At the HSE06+D3 level, hafnium titanium selenide (Hf₂TiSe₆) (R-3, rhombohedral) shows a calculated smallest direct gap of 1.404 eV.

At the HSE06 hybrid DFT level, scheelite-type barium tungsten oxide (I4₁/a, tetragonal) (uniaxial strain ∥ [001]: -2.4%) shows a calculated smallest direct gap of 6.348 eV, an energy relative to the unstrained cell of 2.067 meV/atom and a uniaxial stress, positive in tension of -1.452 GPa.

At the r2SCAN meta-GGA level, AsB₄Ga₂In₂P₇ (P1, triclinic) (P1 chemical order, 17% hetero-pairs) (remark: doubtful: a label or description may not fit the structure that was computed) shows a calculated smallest direct gap of 0.610 eV.

According to DFT (PBEsol), Cs2CuBrCl6 (I4/mmm) (+4.5% shear strain between [001] and [100]) has a calculated smallest direct gap of 0.541 eV.

According to HSE06 hybrid DFT, stannous telluride (Pnma, orthorhombic) has a calculated smallest direct gap of 1.021 eV and a median energy of the optical transitions of 2.690 eV. Experimentally, SnTe (rock salt, Fm-3m) has a band gap of 0.18 eV.

At the HSE06@PBE level, Ba2YTaO6 (P4/mmm) shows a calculated smallest direct gap of 2.599 eV. In experiments on Ba2YTaO6 (Fm-3m), the band gap is 4.6 eV (powder, diffuse reflectance).

At the r2SCAN meta-GGA level, iron trigallide (P4₂/mnm, tetragonal) shows a calculated smallest direct gap of 0.892 eV.

According to HSE12, lithium tin chloride (LiSn₂Cl₅) (P1, triclinic) (biaxial ε_∥ = +2%, (001) plane) has a calculated smallest direct gap of 3.624 eV.

According to vdW-DF2, NO₂SrTa (Ima2, orthorhombic) (biaxial ε_∥ = -1.5%, (001) plane) has a calculated smallest direct gap of 1.021 eV. In experiments on unstrained NO2SrTa (perovskite, I4/mcm), the band gap is 2.2 eV.

At the mBJ level, Na2TlNbO4 (I-42m) (+1% biaxial strain in the (110) plane) shows a calculated smallest direct gap of 4.973 eV.

At the PBEsol+D3(BJ) level, Bi₃SbSe₂Te₄ (Pm, monoclinic) (biaxial ε_∥ = -2%, (010) plane) (remark: doubtful: the gap is so narrow that the bands may be crossed or inverted) shows a calculated smallest direct gap of 0.051 eV.

At the BLYP level, CdSn5Te6 (C2/m) (+3% biaxial strain in the (001) plane, other dimensions held) (remark: doubtful: the gap is so narrow that the bands may be crossed or inverted) shows a calculated smallest direct gap of 0.775 eV.